Calculated properties

PBE+D2 gives the neutral point defect V<sub>S</sub> in trigonal NbMoSSe<sub>3</sub> in P3m1 (24-atom supercell) (remark: doubtful: the average over energy may be far from the value at the Fermi level itself, and can even change the other way) a mean density of states in a window of roughly ±0.4 eV centred on E<sub>F</sub> of 0.512 states/eV per atom.

PBE predicts that a neutral Ti-on-Zr antisite (site 1 of 2) in HfZr2TiO8 in Cmm2 (24-atom cell, from the pure elements) has an E<sub>form</sub> of 1.37 eV.

PBEsol predicts that the (101) surface of tetragonal ditantalum silicide (Ta<sub>2</sub>Si) in I4/mcm (7.8 Å thin film) has a mean density of states in a window of roughly ±0.2 eV centred on E<sub>F</sub> of 0.806 states/eV per atom.

PBEsol gives the neutral point defect V<sub>Ba</sub> (site 3 of 3) in γ-Ba<sub>4</sub>Ta<sub>2</sub>O<sub>9</sub> in P6<sub>3</sub>/m (30-atom supercell) a mean radial displacement of the defect's first coordination shell (positive outward) of -0.062 Å and a maximum host-atom displacement of 1.273 Å.

PBE predicts that a (11-20)-oriented trigonal ZnSiSb<sub>2</sub> surface in P3m1 (4.3 Å thin film) has an ionization potential (IP) of 5.06 eV.

PBEsol gives a thin (110)-oriented layer of Co<sub>2</sub>Pd (t<sub>film</sub> ≈ 7 Å, surface ∥ parent {100}_cubic, outermost Pd → Ag) a mean density of states in a window of roughly ±0.2 eV centred on E<sub>F</sub> of 0.892 states/eV per atom, a spin polarisation in the vicinity of the Fermi level of -64.92 % and a largest on-site spin moment of 1.855 μB.

PBEsol+D3(BJ)-ATM predicts that an ultrathin sheet of 1T-titanium ditelluride in P-3m1 (4 layers thick) has an electron work function of 4.85 eV. When TiTe2 (1T-CdI2 type, P-3m1) is measured, the work function is 5.5 eV ((001) face, very-low-energy electron diffraction).

PBEsol gives Cu3Au-type PtCu<sub>3</sub> (remark: doubtful) a mean carrier speed at the Fermi energy of 5.901 10⁵ m/s.

r2SCAN gives copper (Cu) a volume per atom of 11.5 Å³ per atom. When Cu (Fm-3m) is measured, the volume is 11.81 Å³/atom (diffraction).

PET-MAD-S 1.6 (machine-learned potential) gives Li2ZnGe in F-43m a formation enthalpy of -0.37 eV atom⁻¹.

r2SCAN predicts that a thin (111)-oriented layer of TiPt<sub>3</sub> (roughly 9 angstroms thick) has an electron work function of 5.30 eV.

PBE gives Ge substituting for Sb in InGaAsSb in R3m (1 in 7) a unit-cell parameter a of 4.335 Å, a c of 21.73 Å, a mean distance between the dopant and its 4 nearest neighbours of 2.582 Å and a ΔV/V (per-atom volumes) of -1.942 %.

PBE gives a thin (0001)-oriented layer of indium(III) oxide (In<sub>2</sub>O<sub>3</sub>) (~10 Å thick, outermost In replaced by Ga) a mean NN distance of 2.029 Å, a thickness excluding van der Waals radii of 7.259 Å and a first-neighbor distance from a substitutional site to the film's host atoms of 1.815 Å.

PBEsol gives the point defect Ba<sub>K</sub> in cubic KTO (with 14.3% barium) a computed width of the largest electronic gap close to E<sub>F</sub> of 2.264 eV and a computed HOMO-LUMO energy gap ΔE<sub>HL</sub> of 0.000 eV. As measured, undoped KTaO3 (perovskite, Pm-3m) has a band gap of 3.6 eV.

revTPSS gives the neutral point defect V<sub>O</sub> (next to 3 Al and 1 Zn) in cubic CdZnAl<sub>4</sub>O<sub>8</sub> in F-43m (28-atom supercell, elemental reference states) (remark: doubtful: it includes the strain energy of another functional's geometry) an E<sub>form</sub> of 5.77 eV.

LDA gives the neutral point defect V<sub>N</sub> (next to 1 Ga and 3 In) in trigonal In<sub>3</sub>AlGa<sub>2</sub>N<sub>6</sub> in P31m (36-atom supercell, elemental reference states) an E<sub>form</sub> of 1.93 eV.

LDA predicts that the point defect Bi<sub>Te</sub> (site 4 of 4) in a sheet of Ga<sub>3</sub>Te<sub>2</sub>Se (1 in every 12 substituted) (remark: doubtful: the k-mesh, or the interpolation on it, may be too coarse) has an electron work function of 5.05 eV.

rev-vdW-DF2 predicts that tetragonal VZr<sub>2</sub>NbO<sub>8</sub> in I-4 has a magnetization M of 0.17 Bohr magnetons per atom.

r2SCAN gives the point defect Sb<sub>Ge</sub> in tetragonal Ge<sub>2</sub>SiC in P-4m2 (1 in every 16 substituted) a mean density of states in a window of roughly ±0.4 eV centred on E<sub>F</sub> of 0.114 states/eV per atom.

HSE06@PBE gives the (11-20) surface of BaPbS2 in R-3m (4.3 Å film) an electron affinity χ of 1.47 eV.

PET-OMat-S (machine-learned potential) predicts that monoclinic LiAgSe in P2<sub>1</sub> has a volume per atom of 19.2 Å³ per atom.

PBEsol gives rhombohedral MgHf in R-3m a mean density of states in a window of roughly ±0.4 eV centred on E<sub>F</sub> of 0.756 states/eV per atom.

HSE06@PBE gives a thin (10-10)-oriented layer of gallium(III) nitride (GaN) (~14 Å thick, outermost Ga replaced by Al) a computed electronic band gap of 3.02 eV.

r2SCAN predicts that monoclinic MgZn<sub>2</sub>Si<sub>2</sub>GeP<sub>6</sub> in Cm has a volume per atom of 20.1 Å³ per atom.

PBE0@PBE predicts that the (100) surface of monoclinic silicon dioxide (SiO<sub>2</sub>) in P2<sub>1</sub> (4.3 Å thin film) has a computed electronic band gap of 8.23 eV. As measured, bulk SiO2 (quartz, P3121) has a band gap of 9.0 eV (approximate).

PBE gives hexagonal HfMoN<sub>2</sub> in P-6m2 a mean density of states in a window of roughly ±0.4 eV centred on E<sub>F</sub> of 0.552 states/eV per atom.

LDA gives a (001)-oriented C54-titanium disilicide surface (10.7 Å thin film) a γ<sub>surf</sub> of 2.26 J/m^2.

r2SCAN gives a (111)-oriented antifluorite lithia surface (16.0 Å thin film) an electron affinity χ of 0.71 eV.

PBEsol gives a (111)-oriented bcc iron surface in Im-3m (4.9 Å thin film) an electron work function of 4.07 eV. In the lab, it shows a work function of 4.81 eV (bcc, single crystal, (111) face, photoemission).

PBE gives the neutral point defect V<sub>Ti</sub> in tetragonal Zr<sub>3</sub>TiN<sub>4</sub> in P4/mmm (biaxially strained by +0.75% in the (001) plane, supercell of 32 atoms, pure-element chemical potentials) an E<sub>form</sub> of 2.23 eV.

PBE gives trigonal NiZnSn<sub>2</sub> in P-3m1 a formation enthalpy of -0.14 eV atom⁻¹.

MACE-MPA-0 (machine-learned potential) predicts that the (010) surface of alumotantite (aluminium tantalate) (5.6 Å thin film) has a γ<sub>surf</sub> of 0.67 J/m^2.